First-principles data

Q: What does GGA-PBEsol give for CsCl-type SrTe in Pm-3m (at 3 GPa)?
A: The volume per atom is 30 Å3/atom.

Task: estimate the rigid-ion Morse (force field) result for ordered Ba$_{0.375}$Sr$_{0.625}$TiO$_{3}$ in P4/mmm (+1.5% biaxial strain in the (110) plane).
Answer: E$_{strained}$ − E$_{unstrained}$ 5.854 meV per atom and average in-plane stress (tensile positive) 4.947 GPa

Q: What does r²SCAN give for MnFe$_{8}$Pt$_{3}$ in P2/m (remark: not the ground state; doubtful: it relaxed to a cell whose proportions differ from the given one's by over 8%)?
A: The lowest q = 0 optical phonon frequency ν$_{opt}$ (minus sign if imaginary) is 60.31 cm-1.

Q: What does BEEF-vdW give for Hf$_{4}$NiAs in P4/mcc?
A: The volume per atom is 19 Å3/atom.

Q: What does rigid-ion Morse (force field) give for MgTiO$_{3}$ in Cmcm?
A: The lowest q = 0 optical phonon frequency ν$_{opt}$ (minus sign if imaginary) is 55.92 cm-1.

Task: estimate the GGA-PBEsol result for güggenite (MgCu$_{2}$O$_{3}$).
Answer: volume per atom 10 Å3/atom
In experiments on MgCu2O3 (Pmmn), the volume is 9.94 Å³/atom (diffraction).

Q: What does GGA-PBEsol give for VPd3 in Pm-3m (spins tetrahedral)?
A: The average nearest-neighbor distance is 2.713 Å.

Q: What does MACE-MPA-0 (machine-learned potential) give for GdTlSe$_{2}$ in R-3m?
A: The VRH shear modulus G is 21.14 GPa, the VRH Young's modulus is 52.67 GPa, the C$_{11}$ is 65.55 GPa, the C$_{12}$ is 15.38 GPa, the C$_{13}$ is 21.43 GPa and the C$_{33}$ is 63.42 GPa.

Task: estimate the GGA-PBEsol result for Zn$_{7}$S$_{3}$SeTe$_{3}$ in R3m.
Answer: calculated band gap E$_{g}$ 0.0 eV

Task: estimate the GGA-PBEsol result for Zr$_{2}$TiCu$_{3}$ in P4/mmm.
Answer: net spin moment 0.0 Bohr magnetons per atom

Q: What does TM give for MgHfYAg in P4mm?
A: The reflectance R at λ = 589 nm is 59.47 %, the n(589 nm) is 2.654, the imaginary refractive index (589 nm) is 3.583, the n(193 nm) is 1.078 and the imaginary refractive index (193 nm) is 1.685.

Q: What does GGA-PBEsol give for Al$_{4}$B$_{3}$N$_{3}$As$_{4}$ in R3m?
A: The ΔE$_{f}$ is -0.2 eV per atom.

Q: What does r²SCAN give for AgZnTe$_{2}$ in Amm2 (remark: doubtful: it includes the strain energy of another functional's geometry)?
A: The ΔE$_{f}$ is -0.2 eV per atom.

Task: estimate the PET-OMat-S (machine-learned potential) result for LaNiRuIn$_{2}$ in P4/nmm (remark: without LO-TO splitting).
Answer: top zone-centre optical mode 219 cm-1

Q: What does HSE give for BiAs2InSe2Te4 in Pm (+3% biaxial strain in the (001) plane)?
A: The calculated E$_{g}$^dir is 0.661 eV.

Task: estimate the r²SCAN result for Au3Ge in P63/mmc.
Answer: electronic density of states near the Fermi level (within about 0.2 eV) 0.284 states/eV per atom

Task: estimate the EV93 result for Ba$_{2}$UZnO$_{6}$ in Fm-3m (+4.5% biaxial strain in the (001) plane, other dimensions held).
Answer: calculated E$_{g}$^dir 1.757 eV

Q: What does MACE-MPA-0 (machine-learned potential) give for Zr3NbIn2C2 in P3m1?
A: The compression modulus is 137 GPa.

Q: What does r²SCAN give for PbZnS$_{2}$O$_{8}$ in P-3?
A: The m$_{e}$* is 0.82 m_0.

Q: What does GAM give for ordered LaP$_{0.2}$Sb$_{0.8}$ in I4/mmm?
A: The volume per atom is 35 Å3/atom.

Q: What does GGA-PBEsol give for Na$_{2}$Hg$_{2}$CaBi$_{2}$ in R-3m (+1% biaxial strain in the (0001) plane)?
A: The electronic density of states near the Fermi level (within about 0.2 eV) is 0.334 states/eV per atom, the E$_{strained}$ − E$_{unstrained}$ is 1.197 meV per atom and the average in-plane stress (tensile positive) is 0.685 GPa.

Task: estimate the GGA-PBEsol result for FePtF$_{6}$ in P-31c (spins ferromagnetic).
Answer: electronic density of states near the Fermi level (within about 0.4 eV) 0.409 states/eV per atom, spin polarisation near the Fermi level -95.67 % and highest spin magnetic moment among all atomic sites 3.693 μB

Q: What does r²SCAN give for La4Al3Cd in C2/m?
A: The Θ$_{D}$ (elastic) is 260.9 K.

Task: estimate the v2-sregTM result for TlMgSbBr$_{6}$ in P312 (at 0.5 GPa).
Answer: hole eff. mass (directional harmonic avg.) 1.999 m_0